Q: What does DFT-r2SCAN give for AlGaSSe2 in P43?
A: The orientationally averaged effective hole mass (harmonic average) is 0.512 m₀ and the energy difference ΔE with respect to the Pmm2 ordered configuration is 2.147 meV atom⁻¹.

Q: What does DFT-HSE06 give for KClF6 in R-3m (+1.6% biaxial strain in the (11-20) plane) (remark: doubtful)?
A: The orientationally averaged effective hole mass (harmonic average) is 4.394 m₀.

Q: What does TASK give for lead molybdenum oxide (PbMoO4) in I41/a (at 16 GPa)?
A: The orientationally averaged effective hole mass (harmonic average) is 0.984 m₀.

Task: estimate the DFT (LDA) result for ordered Sn0.5Si1.5O3 in R3.
Answer: orientationally averaged effective hole mass (harmonic average) 0.481 m₀

Q: What does DFT-HSE06 give for Ca3GeO5 in P-43m (-0.5% biaxial strain in the (001) plane) (remark: doubtful)?
A: The orientationally averaged effective hole mass (harmonic average) is 2.039 m₀.

Q: What does DFT-PBEsol give for ordered Sc0.6Al0.4N in I-4m2 (on the lattice of Sc3Ga2N5)?
A: The orientationally averaged effective hole mass (harmonic average) is 1.821 m₀.

Task: estimate the HSE06+D3 result for C5H10N10O2 in P-1 (at 2 GPa) (remark: doubtful).
Answer: orientationally averaged effective hole mass (harmonic average) 5.392 m₀

Q: What does mTASK give for wolframite-type magnesium wolframate (remark: doubtful)?
A: The orientationally averaged effective hole mass (harmonic average) is 2.547 m₀.

Q: What does TM give for CS14 in R-3m (at 2 GPa)?
A: The orientationally averaged effective hole mass (harmonic average) is 2.590 m₀.

Q: What does HISS give for C10H8ClNO2S in P-1 (remark: doubtful)?
A: The orientationally averaged effective hole mass (harmonic average) is 5.791 m₀.

Task: estimate the vdW-DF3-opt2 result for InGaZnO4 in R3m (remark: doubtful).
Answer: orientationally averaged effective hole mass (harmonic average) 1.024 m₀

Task: estimate the DFT (LDA) result for PbAg2GeO4 in I222.
Answer: orientationally averaged effective hole mass (harmonic average) 0.870 m₀

Task: estimate the DFT-r2SCAN result for BaLa2Nb2O9 in I4/mmm (-1% uniaxial strain along [100]).
Answer: orientationally averaged effective hole mass (harmonic average) 1.713 m₀, strain energy Es 1.249 meV atom⁻¹ and σ_uniaxial (tensile > 0) -2.707 GPa

Task: estimate the rSCAN result for β-silver gallate (remark: doubtful).
Answer: orientationally averaged effective hole mass (harmonic average) 5.214 m₀

In experiments on MoSe2 (P63/mmc), the hole mass is 0.6 m_e (monolayer, 80 K, micro-ARPES).
Task: estimate the vdW-DF-cx result for 3R-molybdenum(IV) selenide (-2% uniaxial strain along [0001]).
Answer: orientationally averaged effective hole mass (harmonic average) 0.904 m₀

Task: estimate the DFT (LDA) result for GeClF3 in Cmc21 (at 3 GPa) (remark: doubtful).
Answer: orientationally averaged effective hole mass (harmonic average) 2.050 m₀